Computed values

Measurements on MnSbSe2I (C2/m) find a volume of 27.15 Å³/atom (153 K, diffraction). Within PBE, MnSbSe2I (C2/m) (spins alternating (001) planes) is found to have an average volume per atom of 27.8 A^3/atom.
Within AM05, brannerite-type CdV₂O₆ ((010)-plane biaxial strain: +1%) is found to have a harmonic average of the effective mass of holes over crystal directions of 1.150 m_0, a strain energy per atom of 0.976 meV/atom and a direction-averaged in-plane stress σip (positive for tension) of 1.276 GPa.
Within revTPSS, VTaO4 (Cmc21) is found to have a maximum atom-resolved spin moment of 1.854 μB.
the W-Mo compound W₂Mo (I4/mmm, No. 139) was studied in PBEsol, where its basal-plane resistivity scaling figure of merit (ρ0λ) equals 7.481 10⁻¹⁶ Ω m² and its c-axis resistivity–mean free path product equals 7.328 10⁻¹⁶ Ω m².
Within MACE-MPA-0 (machine-learned potential), the cobalt nickel telluride Co₃NiTe₄ (P2/m, No. 10) is found to have a heat of formation of -0.11 eV/atom.
the lithium bismuth iodide LiBiI₄ (Imma, No. 74) ((001)-plane biaxial strain: -0.5%) was studied in r2SCAN, where its electron band mass equals 0.39 m_0.
Within rVV10, MnPS₃ (C2/m, No. 12) (remark: not the ground state) is found to have an average volume per atom of 20.8 A^3/atom.
ordered Mg₀.₅Zn₀.₅Ga₂O₄ (F-43m, No. 216) was studied in PBE, where its electron band mass equals 0.26 m_0.
MnAuNiIn (F-43m) was studied in revPBE (remark: doubtful: it includes the strain energy of another functional's geometry), where its heat of formation equals -0.03 eV/atom.
GeSiO4 (Cmmm) (+2% biaxial strain in the (001) plane) was studied in WC, where its computed min. direct gap equals 2.766 eV.
ordered Mg₀.₇₅Zn₀.₂₅O (P4/mmm, No. 123) (at 5 GPa) was studied in rigid-ion Morse (force field), where its average volume per atom equals 9.2 A^3/atom.
Within PBEsol, Ti2SiGeN4O2 (P1) (+1% biaxial strain in the (001) plane, other dimensions held) is found to have a mean NN distance of 1.762 Å, a minimum distance from Si to its nearest neighbors of 1.655 Å and a longest Si bond length in the first coordination shell of 1.758 Å.